First-principles data

With WC, we obtain for orthorhombic tridymite (SiO2) in C2221 (under uniaxial strain of +1% in the [100] direction) a volume per atom of 14.1 Å³ per atom. Measurements on unstrained SiO2 (C2221) find a volume of 15.08 Å³/atom (diffraction).
With vdW-DF-cx, we obtain for MnF3 in Pm-3m (magnetic ordering: ferromagnetic) a magnetization M of 1.00 μ_B/atom.
With DFT (PBEsol), we obtain for RhPd8 in I4/mmm (biaxial ε∥ = +2.25%, (001) plane) a calculated energy gap of 0.00 eV.
With PBE0, we obtain for In5P4Sb in I-4m2 a calculated min. direct gap of 1.300 eV.